Within DFT (r2SCAN), stishovite (silicon dioxide) (space group P4$_2$/mnm, #136) (P = 8 GPa) is found to have a calculated smallest direct gap of 6.486 eV. In the lab, SiO2 (P42/mnm) at ambient pressure shows an optical gap of 8.75 eV (single crystal, 290 K, optical absorption threshold). Within HSE06@PBE, GeSiN2O (space group Cm) is found to have a calculated smallest direct gap of 4.930 eV. cubic CaTiO3 (space group Pm-3m) was studied in DFT (PBEsol), where its calculated smallest direct gap equals 2.309 eV. In experiments on CaTiO3 (orthorhombic perovskite, Pnma), the smallest direct gap is 3.5 eV (Gamma-Gamma, approximate). ZrO2 (space group P42/nmc) (-1.5% uniaxial strain along [001]) was studied in HSE06@PBE, where its calculated smallest direct gap equals 6.034 eV. Experiment gives ZrO2 (tetragonal, P42/nmc) a smallest direct gap of 5.87 eV (film, nanostructure, 5 nm layers in Al2O3 nanolaminate, Al2O3 absorption subtracted, optical transmission and reflection). magnesium silicon nitride (space group P3m1, #156) (P = 3 GPa) was studied in DFT (PBE), where its calculated smallest direct gap equals 1.559 eV. Experiment gives MgSiN2 (Pna21) a smallest direct gap of 6.35 eV (film, optical transmittance). Sn3PtS8 (space group R-3m) was studied in DFT (PBE), where its calculated smallest direct gap equals 1.050 eV. B4N3P (space group P-6m2) was studied in DFT (LDA), where its calculated smallest direct gap equals 0.300 eV. Within r2SCANh, Ga2TeSe (space group R3m) (remark: doubtful: the step to a band edge, which was taken from another method's bands, may not hold here) is found to have a calculated smallest direct gap of 0.925 eV. Experimentally, GaTe0.5Se0.5 (alloy, monoclinic, C2/m) has a band gap of 1.8 eV (nanostructure, photoluminescence). Within DFT (PBE), GeSn$_2$N$_4$ (space group Pm, #6) is found to have a calculated smallest direct gap of 0.528 eV. Pb$_3$ZrHf$_2$O$_9$ (space group P4/mmm, #123) (P = 2.5 GPa) was studied in HSE06@PBE, where its calculated smallest direct gap equals 3.493 eV. Within hybrid DFT (HSE06), chalcopyrite copper indium diselenide (space group I$\bar{4}$2d, #122) (under biaxial strain of -1.5% in the (001) plane) is found to have a calculated smallest direct gap of 0.707 eV. In experiments on unstrained CuInSe2 (chalcopyrite, I-42d), the band gap is 1.04 eV (single crystal, 300 K, spectroscopic ellipsometry). GaSc$_3$N$_4$ (space group P4/mmm, #123) was studied in DFT (PBEsol), where its calculated smallest direct gap equals 0.202 eV. 2H-ScCuO2 (space group P63/mmc) (-2.4% biaxial strain in the (10-10) plane) was studied in optB88-vdW, where its calculated smallest direct gap equals 2.467 eV. As measured, unstrained ScCuO2 (3-layer polytype, R-3m) has an optical gap of 3.88 eV (powder, UV-vis absorption spectra). Within hybrid DFT (HSE06), zinc-blende SiGe (space group F$\bar{4}$3m, #216) (under biaxial strain of -0.75% in the (001) plane) is found to have a calculated smallest direct gap of 2.588 eV. Within WC, rock-salt AgBr (space group Fm-3m) is found to have a calculated smallest direct gap of 2.259 eV. Measurements on AgBr (phase not stated) find a smallest direct gap of 4.44 eV (4.2 K, exciton peak plus binding energy, optical absorption). Within DFT (PBE), cubic double perovskite ScPb$_2$TaO$_6$ is found to have a calculated smallest direct gap of 2.620 eV. Within PBE0, Ga2AlAs3 (space group P3m1) is found to have a calculated smallest direct gap of 2.125 eV. Within HSE06@PBE, cubic perovskite cesium magnesium fluoride (under biaxial strain of +0.8% in the (001) plane) is found to have a calculated smallest direct gap of 9.060 eV. GaPN$_2$O (space group Cm, #8) (under biaxial strain of +3% in the (001) plane) was studied in mBJ, where its calculated smallest direct gap equals 3.675 eV. Within GW (G0W0 from PBE), cubic perovskite calcium zirconium oxide is found to have a calculated smallest direct gap of 5.317 eV. Within RPBE, rock-salt sodium bromide (space group Fm$\bar{3}$m, #225) is found to have a calculated smallest direct gap of 4.211 eV. In experiments on it, the band gap is 7.4 eV. Within HSE06@PBE, BeCd$_2$HgS$_4$ (space group Pmm2, #25) is found to have a calculated smallest direct gap of 1.910 eV. Within PW91, GaAlN$_2$ (space group Pm, #6) (under biaxial strain of +1.5% in the (100) plane) is found to have a calculated smallest direct gap of 1.981 eV. Within DFT (PBE), cubic lead(II) fluoride (+3% (111) biaxial strain, out-of-plane dimension fixed) is found to have a calculated smallest direct gap of 4.559 eV. In the lab, unstrained PbF2 (Fm-3m) shows a band gap of 5.84 eV (298 K, reflectance). Li3SbS4 (space group P-43m) was studied in PBEsol0, where its calculated smallest direct gap equals 4.732 eV. Within DFT (LDA), AlB$_3$N$_3$As (space group Imm2, #44) (in the AlB$_3$N$_3$P lattice) is found to have a calculated smallest direct gap of 2.013 eV. Within hybrid DFT (HSE06), cubic strontium fluoride (P = 8 GPa) is found to have a calculated smallest direct gap of 9.493 eV. stannic oxide (space group I$\bar{4}$2d, #122) was studied in hybrid DFT (HSE06), where its calculated smallest direct gap equals 3.922 eV. Experimentally, SnO2 (tetragonal, P42/mnm) has a band gap of 3.6 eV. Within DFT (PBE), a free-standing 2D crystal of antimony(III) telluride (biaxially strained in plane by +1.5%) is found to have a calculated smallest direct gap of 0.849 eV. ZrSnO$_4$ (space group Cmmm, #65) was studied in hybrid DFT (HSE06), where its calculated smallest direct gap equals 3.869 eV. Within DFT (PBEsol), KSnSb (space group P6$_3$mc, #186) is found to have a calculated smallest direct gap of 0.375 eV. 3C-aluminum nitride (+0.8% uniaxial strain parallel to [111]) was studied in GW (G0W0 from PBE), where its calculated smallest direct gap equals 5.491 eV. As measured, AlN (F-43m) has a smallest direct gap of 5.93 eV (film, spectroscopic ellipsometry).